DFT results

tetragonal ZrO2 (zirconium dioxide) (P42/nmc, #137), (110) in-plane biaxial strain of -1.2% | MACE-MPA-0 (machine-learned potential) | volume 11.5 Å³ per atom [expt.: unstrained ZrO2 (P42/nmc): volume = 11.16 Å³/atom (diffraction)]
hexagonal La5AgPb3 (P63/mcm, #193), (10-10) in-plane biaxial strain of +2.4% | r²SCAN | volume 33.5 Å³ per atom
hexagonal TiMoS4 (P-6m2, #187) | GFN1-xTB (tight binding) (remark: doubtful: it relaxed to a cell whose proportions differ from the given one's by over 8%) | volume 17.6 Å³ per atom
In4Al2P3Sb3 (Cm) | PBE | volume 28.9 Å³ per atom
NaAgPdH4 (I-4m2) | PBE | volume 11.7 Å³ per atom
LaAl2Ge2 (P-3m1) | PET-OMat-S (machine-learned potential) | volume 22.8 Å³ per atom [expt.: volume = 22.43 Å³/atom (diffraction)]
monoclinic CdZnV2S7 (C2, #5) | PBE | volume 24.1 Å³ per atom
double perovskite Cs2NaYBr6 | PBE | volume 38.0 Å³ per atom [expt.: volume = 36.12 Å³/atom (diffraction)]
rhombohedral NaNbO3 (sodium niobium oxide) (R3m, #160), (11-20) in-plane biaxial strain of +3.6% | PBE | volume 13.4 Å³ per atom [expt.: unstrained NaNbO3 (Pbcm): volume = 11.88 Å³/atom (diffraction)]
tetragonal Ag2Se (silver(I) selenide) (I4/mmm, #139) | r²SCAN | volume 21.8 Å³ per atom [expt.: Ag2Se (P212121): volume = 19.80 Å³/atom (diffraction)]
hexagonal Mn2SSe (P-6m2, #187), uniaxial strain ε = +1% along [1-100] | SevenNet-l3i5 (machine-learned potential) (remark: doubtful: it relaxed to a cell whose proportions differ from the given one's by over 8%) | volume 18.1 Å³ per atom
rhombohedral K2ClI (R-3m, #166) | PBE | volume 39.0 Å³ per atom
orthorhombic iron(II) disulfide, (001) in-plane biaxial strain of +3% | PET-OMat-S (machine-learned potential) | volume 14.2 Å³ per atom [expt.: unstrained FeS2 (Pnnm): volume = 13.61 Å³/atom (diffraction)]
trigonal LaScO3 (lanthanum scandate) (P3m1, #156), pressure: 16 GPa | r²SCAN | volume 12.6 Å³ per atom [expt.: LaScO3 (Pnma) at ambient pressure: volume = 13.31 Å³/atom (diffraction)]
rhombohedral Nb2CSi (R-3m, #166) | PBEsol | volume 13.9 Å³ per atom
In4GaSb5 (Cm) | PBE | volume 35.1 Å³ per atom
orthorhombic In2TeO (Ama2, #40) | LDA | volume 23.9 Å³ per atom
rhombohedral GeSi13 (R3, #146) | r²SCAN | volume 20.3 Å³ per atom
tetragonal Ag2NiSn (P4/nmm, #129), (001) in-plane biaxial strain of -3% | PBEsol | volume 16.0 Å³ per atom
InGa3As3Bi (Amm2), at 4 GPa | SevenNet-0 (machine-learned potential) | volume 25.5 Å³ per atom
monoclinic SnGe2O6 (C2, #5), (001) in-plane biaxial strain of -1.2% | PBE | volume 15.4 Å³ per atom
rhombohedral TaCu (R-3m, #166) | PBEsol | volume 15.1 Å³ per atom
hexagonal HfRe2 (P63/mmc, #194), (0001) in-plane biaxial strain of +1.5% | WC | volume 17.3 Å³ per atom
TiTaC2 (P-6m2) | SevenNet-l3i5 (machine-learned potential) | volume 12.7 Å³ per atom